Computed values

PBE+D4 run on GaBNP (space group P-6m2), -2.4% biaxial strain in the (0001) plane finished: mean atomic volume = 13.9 Å^3/atom
MACE-MPA-0+D3(BJ) (machine-learned potential) run on tetragonal HfO3Sr, -2.25% biaxial strain in the (001) plane finished: mean atomic volume = 13.3 Å^3/atom
PET-OMAD-S (machine-learned potential) run on MoO6Zr (space group #25), -1% biaxial strain in the (100) plane finished: mean atomic volume = 15.2 Å^3/atom
PBE run on zinc-blende AgCl finished: mean atomic volume = 27.7 Å^3/atom [experiment: AgCl (Fm-3m): volume 21.33 Å³/atom (diffraction)]